{"compound": "MgBeSe2", "space_group": "#122", "method": "r²SCAN", "mean atomic volume [Å3/atom]": 21.3}
{"compound": "Cu2GaS3", "space_group": "#9", "method": "r²SCAN", "mean atomic volume [Å3/atom]": 18.2}
{"compound": "B2 zirconium cobalt", "space_group": "#221", "system": "spin-restricted", "method": "r²SCAN", "mean atomic volume [Å3/atom]": 15.8, "expt.": "ZrCo (Pm-3m): volume 16.09 Å³/atom (diffraction)"}
{"compound": "NaAgF4", "space_group": "#140", "method": "r²SCAN", "mean atomic volume [Å3/atom]": 13.1, "expt.": "volume 13.50 Å³/atom (diffraction)"}
{"compound": "Ti3Ni3Zn2Ga", "space_group": "#38", "method": "r²SCAN", "mean atomic volume [Å3/atom]": 13.5}
{"compound": "BaCaMgAs2", "space_group": "#36", "method": "r2SCAN+rVV10", "mean atomic volume [Å3/atom]": 27.9}
{"compound": "ThMgSi2", "space_group": "#141", "method": "r²SCAN", "mean atomic volume [Å3/atom]": 20.6}
{"compound": "Ba4Fe4O11", "space_group": "#38", "method": "r²SCAN", "mean atomic volume [Å3/atom]": 13.2}
{"compound": "lithium hydroxide (LiOH)", "space_group": "#129", "method": "r2SCAN+rVV10", "mean atomic volume [Å3/atom]": 8.5, "expt.": "volume 9.08 Å³/atom (diffraction)"}
{"compound": "orthorhombic MgSiN2", "space_group": "Pna21", "system": "no spin", "method": "r²SCAN", "mean atomic volume [Å3/atom]": 10.6}
{"compound": "ScTi2N2", "space_group": "#12", "method": "r²SCAN", "mean atomic volume [Å3/atom]": 12.2}
{"compound": "Cs2KAsBr6", "space_group": "#225", "method": "r²SCAN", "mean atomic volume [Å3/atom]": 38.1}
{"compound": "Sr2Co4GaSi3", "space_group": "#99", "method": "r²SCAN", "mean atomic volume [Å3/atom]": 16.9}
{"compound": "Li2Mg3Si2", "space_group": "#160", "method": "LAK", "mean atomic volume [Å3/atom]": 18.0}
{"compound": "CaNbO4", "space_group": "#14", "method": "HSEsol", "mean atomic volume [Å3/atom]": 12.2}
{"compound": "NdVO3", "space_group": "#11", "method": "r2SCAN+U", "mean atomic volume [Å3/atom]": 11.9, "expt.": "NdVO3 (Pm-3m): volume 11.77 Å³/atom (diffraction)"}
{"compound": "Fe5Rh3", "space_group": "Im-3m", "method": "r²SCAN", "mean atomic volume [Å3/atom]": 13.1}
{"compound": "reidite (ZrSiO4)", "space_group": "I41/a", "method": "r²SCAN", "mean atomic volume [Å3/atom]": 9.9, "expt.": "volume 9.81 Å³/atom (diffraction)"}
{"compound": "AlSiCN", "space_group": "#156", "method": "r2SCAN+rVV10", "mean atomic volume [Å3/atom]": 10.3}
{"compound": "Ag2InAlTe4", "space_group": "#82", "method": "r2SCAN+rVV10", "mean atomic volume [Å3/atom]": 31.8}
{"compound": "K2Zn3F8", "space_group": "#12", "method": "r²SCAN", "mean atomic volume [Å3/atom]": 15.2}
{"compound": "zinc-blende gallium nitride", "space_group": "#216", "method": "r²SCAN", "mean atomic volume [Å3/atom]": 11.4, "expt.": "GaN (P63mc): volume 11.52 Å³/atom (diffraction)"}
{"compound": "CuGaSnS4", "space_group": "#74", "method": "r2SCAN+rVV10", "mean atomic volume [Å3/atom]": 19.1}
{"compound": "BaTaO3", "space_group": "#194", "method": "r²SCAN", "mean atomic volume [Å3/atom]": 14.5}